First-principles data

| crystal | space group | system | functional | remark | result | measured |
|---|---|---|---|---|---|---|
| WMo3S7Se | P3m1 | - | vdW-DF-C09 | - | hole eff. mass (directional harmonic avg.) 0.878 mₑ | - |
| MoWO6 | P4/n | biaxial ε∥ = +1%, (001) plane | GGA-PBE | - | energy relative to the unstrained structure 0.591 meV/atom; direction-averaged in-plane stress σip (positive for tension) 1.039 GPa | - |
| PtPb3S8 | R-3m | - | HSE | - | calculated lowest direct band-gap energy E_dir 0.842 eV | - |
| Ga2In2SeTe3 | Fmm2 | biaxial ε∥ = +1.5%, (100) plane | HSE | - | calculated Eg 0.92 eV | - |
| marcasite-type cobalt diarsenide | - | under uniaxial strain of +2% in the [100] direction, other dimensions fixed | PET-OMAD-S (machine-learned potential) | - | energy relative to the unstrained structure 4.594 meV/atom; uniaxial stress (+ tensile, − compressive) 4.738 GPa | - |
| wurtzite gallium(III) arsenide | - | - | r²SCAN | without LO-TO splitting | maximum zone-center phonon frequency (no LO-TO splitting) 266 cm⁻¹ | GaAs (P63mc): highest zone-centre phonon 267 cm⁻¹ (nanostructure, Raman scattering at room temperature) |
| palladium ditelluride | - | atomically thin sheet, biaxial strain ε∥ = +2% | MACE-MPA-0 (machine-learned potential) | - | energy relative to the unstrained structure 5.930 meV/atom; average in-plane stress (tensile positive) 0.701 N/m | - |
| Mo4Zr8CN3 | P-3m1 | at a pressure of 8 GPa | WC | - | electronic density of states near the Fermi level (within about 0.4 eV) 0.907 states/eV per atom | - |
| Re2W | Fmmm | - | GGA-PBEsol | - | volume 15.0 Å³ per atom | - |
| MnSe2 | Pa-3 | - | r²SCAN | - | total magnetic moment per atom 0.96 μ_B/atom | MnSe2 (P-3m1): saturation moment per atom 1.3 μB (monolayer, film, approximate, MBE-grown on GaSe-seeded GaAs) |
| Sn2Nb3Ta3 | R32 | - | LDA | - | calculated Eg 0.00 eV | - |
| half-Heusler SnAuLu | - | - | GGA-PBEsol | - | density ρ 11.56 g/cm3; mean NN distance 2.840 Å; cell length a 6.558 Å; ⟨d⟩ from the Lu site to its 4 NNs 2.840 Å | a = 6.563 Å (MgAgAs type, X-ray powder diffraction) |
| Pb3SrS2Se2 | R-3m | - | PET-OMAD-S (machine-learned potential) | without LO-TO splitting | maximum zone-center phonon frequency (no LO-TO splitting) 212 cm⁻¹ | - |
| SnGeCO | P3m1 | - | r²SCAN | doubtful | electronic density of states near the Fermi level (within about 0.2 eV) 0.055 states/eV per atom | - |
| MgZn2O3 | P3m1 | - | GGA-PBEsol | - | conduction-band effective mass 0.21 mₑ | - |
| TaNb4CN4 | Amm2 | - | LDA | - | electronic density of states near the Fermi level (within about 0.2 eV) 0.334 states/eV per atom | - |
| TlScSe2 | R-3m | -3.6% uniaxial strain parallel to [0001] | GGA-PBEsol | doubtful: the gap is so narrow that the bands may be crossed or inverted | calculated lowest direct band-gap energy E_dir 0.588 eV | - |
| Al6Cu2Rh | C2/m | -1% uniaxial strain parallel to [100] | GGA-PBE | doubtful | electronic density of states near the Fermi level (within about 0.2 eV) 0.300 states/eV per atom | - |
| Be2MgP2 | P-3m1 | - | HSE06@PBE | - | calculated Eg 1.32 eV | - |
| GaTiLa2O6 | P4/mmm | - | GGA-PBEsol | - | total magnetic moment per atom 0.06 μ_B/atom | - |
| 2H-tungsten(IV) selenide | - | [1-100]–[0001] shear strain: +4.5% | GFN1-xTB (tight binding) | - | hole eff. mass (directional harmonic avg.) 0.771 mₑ; energy relative to the unstrained structure 1.860 meV/atom; stress in shear 0.626 GPa | WSe2 (1H monolayer, P63/mmc): hole mass 0.4 m_e (monolayer, doped, scanning SET compressibility) |
| hexagonal lanthanum oxysulphide | P-3m1 | (11-20) biaxial strain, ε∥ = +2.4%, ε⊥ = 0 | HSE06@PBE | - | calculated lowest direct band-gap energy E_dir 4.620 eV | - |
| Cr2BiYO6 | R3 | - | GGA-PBE | - | calculated Eg 0.90 eV | - |
| Pd6GeSi2 | P-6 | -1.5% uniaxial strain parallel to [0001] | PET-MAD-S 1.6 (machine-learned potential) | - | volume 14.4 Å³ per atom | - |